Li4Nb3Mn3Te2O16 in Cm
functional: LAK
remark: not the ground state
largest on-site spin moment: 4.496 μ_B

WO3 in Pm-3m, neutral H interstitial, 32-atom cell
functional: GGA-PBEsol
remark: doubtful
largest on-site spin moment: 0.771 μ_B

W2SSe3 in P-3m1, neutral W_Se (site 1 of 3), supercell size: 36 atoms
functional: rev-vdW-DF2
largest on-site spin moment: 1.129 μ_B

NiAg in R-3m, Zn_Ag, 1/16 substitution
functional: GGA-PBE
largest on-site spin moment: 0.152 μ_B

MnP2O6 in P-31m
functional: GGA-PBE
largest on-site spin moment: 4.904 μ_B

KMnBi in P4/nmm
functional: optB88-vdW
largest on-site spin moment: 4.099 μ_B
measured: ordered moment 4.5 μB (for Mn, give or take 0.1, at 8.5 K, by neutron diffraction, on a powder)

VCrBr5Cl, sheet
functional: GGA-PBE
largest on-site spin moment: 2.750 μ_B

MoPO5 in P4/n
functional: r²SCAN
largest on-site spin moment: 0.872 μ_B

Na2CaOF2 in P4/mmm, Ag_Ca, +1% biaxial strain in the (001) plane (indexed on the ordered cell), 1 in 4
functional: PBE+D3(BJ)
largest on-site spin moment: 0.476 μ_B

rock-salt europium monoxide
functional: r²SCAN
largest on-site spin moment: 6.656 μ_B
measured: ordered moment 6.9 μB (rock salt, for Eu)

ScFeCl6, sheet
functional: GGA-PBEsol
largest on-site spin moment: 3.816 μ_B

silver (Ag), (0001) film, t ≈ 14 Å, outermost Ag atoms replaced with Fe
functional: PW91
remark: doubtful
largest on-site spin moment: 2.995 μ_B

MnFeCo in Fmm2
functional: GGA-PBEsol
largest on-site spin moment: 2.192 μ_B

VMoW2O10 in Cm
functional: HSE03
largest on-site spin moment: 1.221 μ_B

monoclinic chromium(III) chloride
functional: rSCAN
largest on-site spin moment: 2.774 μ_B
measured: CrCl3 (vacancy-ordered CdCl2 type): ordered moment 3 μB (for Cr)

W3MoSe4Te4 in P3m1, neutral W-on-Te antisite (site 2 of 4), 36-atom cell
functional: optB88-vdW
largest on-site spin moment: 0.001 μ_B

chromium sulfide bromide (CrSBr) in Pmmn, sheet, 2-layer-thick film
functional: GGA-PBE
largest on-site spin moment: 2.802 μ_B

rutile chromium dioxide, (001) surface plane, 7.3 Å thick
functional: GGA-PBE
remark: doubtful
largest on-site spin moment: 2.712 μ_B

WSSe in P-3m1, neutral Va_W, supercell size: 24 atoms
functional: GGA-PBE
largest on-site spin moment: 0.000 μ_B

SbTiO3 in R3m, (11-20) surface plane, 8.5 Å thick
functional: r²SCAN
largest on-site spin moment: 0.459 μ_B

rubidium hexachloroplumbate (Rb2PbCl6) in Fm-3m, neutral Va_Rb, supercell size: 36 atoms
functional: WC
largest on-site spin moment: 0.041 μ_B

Mg3ZnTe4 in P-43m, I_Te, 1/16 substitution
functional: PBE0
largest on-site spin moment: 0.066 μ_B

CeLaH4 in R-3m
functional: GGA-PBEsol
largest on-site spin moment: 0.719 μ_B

magnesium aluminum hydride (MgAl2H8), Cd_Al in a sheet, 1/8 substitution
functional: GGA-PBE
largest on-site spin moment: 0.303 μ_B